First-principles data

Compound; Symmetry; Case; expt.; Theory; Volume [Å³/atom]
NbRu2Al; P4/mmm; -; NbRu2Al (Fm-3m): volume 14.43 Å³/atom (diffraction); DFT-PBEsol; 14
Pd2AuAgSn; P3m1; -; -; DFT-PBEsol; 18
C15 W2Hf; -; +1% uniaxial strain along [111]; unstrained W2Hf (Fd-3m): volume 18.16 Å³/atom (diffraction); DFT-PBEsol; 18
Zn2Nb; Fd-3m, No. 227; -; Zn2Nb (P63/mmc): volume 15.02 Å³/atom (diffraction); PET-MAD-S 1.6 (machine-learned potential); 15